First-principles data

formula	space group	system	observed	theory	remark	result
Ge3 Pd4 Sr2 Zn1	No. 115	-	-	PBEsol	-	frequency of the lowest Γ-point optical mode (negative values denote imaginary frequencies) 53.12 cm^-1
bct tin	No. 139	-	Sn (I41/amd): Debye temperature 200 K (compiled low-temperature limit)	r2SCAN	-	θ_D from the mean sound velocity 139.7 K
Ac2 Na1 Ru1 Se6	No. 225	-	-	LDA	not the ground state	net magnetic moment μ 0.1 μ_B/atom
Al5 Fe4 Ir1	No. 123	(001) biaxial strain, ε = +0.8%	-	PBEsol	-	average volume per atom 12 Å^3/atom
2H-tantalum disulfide	No. 194	(0001) biaxial strain, ε = -0.5%	-	optB88-vdW	-	computed band gap 0.0 eV
Cl4 Cs1 H2 Rb1	No. 97	-	-	MACE-MPA-0 (machine-learned potential)	-	formation energy -1.4 eV/atom
Ga2Si2O7	C2/m	-	-	r2SCAN	-	distance from silicon to the closest atom in its first coordination shell 1.588 Å; maximum distance from Si to its first-shell neighbors 1.644 Å
Fe1 O3 Ti1	No. 167	-	Fe1 O3 Ti1 (R-3): formation enthalpy -1207.1 kJ/mol, or -2.5022 eV/atom (298 K)	PBEsol	not the ground state	formation energy -1.9 eV/atom
thallium fluoride	No. 225	-	-	LDA	-	computed minimum direct band gap 1.488 eV
2H-tungsten ditelluride	-	under uniaxial strain of +1.5% in the [11-20] direction	-	LDA	-	R(589 nm) 46.96 %; refractive index n (λ = 589 nm) 4.671; k at 589 nm 1.751; refractive index n (λ = 193 nm) 1.604; k at 193 nm 1.976
Ca1 La2 O6 Pb1	No. 148	-	-	MACE-MPA-0 (machine-learned potential)	without LO-TO splitting	top zone-centre optical mode 561 cm^-1
Al6 La1 Ni3 Pt1	No. 38	-	-	r2SCAN+rVV10	-	average volume per atom 15 Å^3/atom